We ran r²SCAN, with independent particles on orthorhombic Sr4GaSn3 [#25] and found that its film extinction coefficient at 193 nm is 1.72 and its film RI at 193 nm is 1.03.
We ran r²SCAN+rVV10 on NiAs-type ScTe [#194] and found that its transport spin polarization (negative if minority spins dominate) is 0.00 %, its rms Fermi velocity is 3.83 10⁵ m/s, its lowest Drude plasma frequency in any crystal direction is 2.76 eV, its product of bulk resistivity and electron mean free path is 19.1 10⁻¹⁶ Ω m², its minimum ρλ over the transport axes is 12.4 10⁻¹⁶ Ω m² and its highest ρλ among the transport axes is 26.2 10⁻¹⁶ Ω m².
When BaLa2MnS5 [I4/mcm] is calculated with r²SCAN, the maximum local magnetic moment is 4.00 Bohr magnetons, the magnetic polarization J is 0.00 T and the lowest energy among non-FM spin configurations, referenced to FM is -25 meV per magnetic atom. In experiments on it, the ordered moment is 4.21 μB (for Mn, at 7 K, by neutron diffraction, on a powder).
We ran r²SCAN+rVV10 on orthorhombic HgCd2Te3 [#36] and found that its formation energy from the elements is -0.39 eV/atom.
When rhombohedral CaGe3Se4 [#160] is calculated with HSEsol, the volume per atom is 23.6 Å3/atom.
We ran r²SCAN on cubic ScCoGa3 [#221] and found that its rms Fermi velocity is 3.17 10⁵ m/s, its Drude plasma frequency for E ∥ a is 2.54 eV, its Drude plasma frequency for E ∥ b is 2.54 eV and its c-axis plasma frequency is 2.54 eV.
We ran Boltzmann equation in r²SCAN on monoclinic Hg2ZnSe3 [#9] (remark: without scattering by electrons) and found that its max-to-min anisotropy ratio of the phonon thermal conductivity at 300 K from r²SCAN BTE calculations is 1.43, its lowest directional κL at 300 K (r2SCAN) is 0.427 W/m-K and its direction-averaged lattice contribution to the thermal conductivity at 300 K from Boltzmann transport theory at the r2SCAN level is 0.52 W/m-K.
We ran time-dependent r²SCAN on Fe8Si [I4/mmm] and found that its main EELS peak energy (TDDFT) is 23.4 eV.
We ran HSE06 with spin-orbit coupling on orthorhombic TiSe5 [#63] and found that its HSE06+SOC band gap is 0.02 eV and its topological gap (HSE06) is 0.00 eV.
We ran r²SCAN+U on tetragonal Y2CrO6 [#121] and found that its calculated minimum direct band gap is 2.87 eV.
We ran r²SCAN on tetragonal Ni3PtAl4 [#123] and found that its resistivity ρ at 300 K is 11.4 micro-ohm cm.
When monoclinic Al3BN4 [#8] is calculated with Meep, on r²SCAN with the gap of HSE06, the wire-grid PER at 193 nm is 6.5 dB and the wire-grid polarizer transmittance at 193 nm is 55 %.
When YPdPt4 [F-43m] is calculated with Eliashberg theory (on r²SCAN's linear response, with PBEsol's spin-orbit correction), the linear specific heat coefficient γel (r2SCAN, incl. any SOC correction) is 10.45 mJ/(mol K²), the r2SCAN superconducting critical temperature from the anisotropic Eliashberg equations with any spin–orbit coupling (SOC) correction applied is 0.4 K, the total EPC strength is 0.45, the superconducting Tc within the isotropic approximation to Eliashberg theory is 0.3 K, the r2SCAN London penetration depth λL in the clean limit, including any SOC correction is 66 nm and the r2SCAN superconducting coherence length in the clean limit, including any spin-orbit correction is 1139 nm.
When Ca4MgSn3 [I4/mcm] is calculated with r²SCAN+rVV10, the bulk modulus K is 39 GPa.
We ran r²SCAN on a (20-21)-oriented surface of hcp Gd [#194] and found that its E_vac − EF is 3.21 eV. Measurements on Gd (hcp, P63/mmc) find a work function of 3.1 eV.
When orthorhombic SrAg [#63] is calculated with r²SCAN, the formation energy from the elements is -0.29 eV/atom.